mBEEF run on rhombohedral BaLa2ZrO6 [#146] finished: volume per atom = 17.0 Å³ per atom
hybrid DFT (HSE06) run on tetragonal Hf2SiGeO8 [#119] finished: volume per atom = 11.2 Å³ per atom
PET-OMAD-S (machine-learned potential) run on NiAs-type NiTe [P63/mmc] finished: volume per atom = 17.9 Å³ per atom; vs measured: volume = 18.45 Å³/atom (diffraction)
r²SCAN+rVV10 run on L12 TiPd3, under biaxial strain of -1.5% in the (111) plane finished: volume per atom = 14.4 Å³ per atom; vs measured: unstrained TiPd3 (Pm-3m): volume = 13.94 Å³/atom (diffraction)
DFT (PBEsol) run on tetragonal KLi2VO4 [#121] finished: volume per atom = 12.3 Å³ per atom
DFT (PBEsol) run on Ba2RuH6 [Fm-3m] finished: volume per atom = 14.0 Å³ per atom
MACE-MPA-0 (machine-learned potential) run on tetragonal NiPt2Rh [#123] finished: volume per atom = 14.3 Å³ per atom
SCAN+rVV10 run on monoclinic strontium dialuminate (SrAl4O7) [#15] finished: volume per atom = 13.0 Å³ per atom; vs measured: volume = 13.03 Å³/atom (diffraction)
DFT (r2SCAN) run on hexagonal Si3N [#182] finished: volume per atom = 12.2 Å³ per atom
HISS run on hexagonal Zr5Ta [#189] finished: volume per atom = 22.6 Å³ per atom
DFT (PBEsol) run on AgAuGa4 [P4/mmm] finished: volume per atom = 18.9 Å³ per atom
DFT (r2SCAN) run on NbB2 [Pmmn] finished: volume per atom = 10.6 Å³ per atom
DFT (r2SCAN) run on tetragonal SrLa2CSn [#123] finished: volume per atom = 29.0 Å³ per atom
r²SCANh run on tetragonal Hf2Si2SeS [#99] finished: volume per atom = 17.2 Å³ per atom
hybrid DFT (HSE06) run on NiBiSe [Pmn21] finished: volume per atom = 20.4 Å³ per atom
DFT (PBEsol) run on L10 CdPt finished: volume per atom = 16.6 Å³ per atom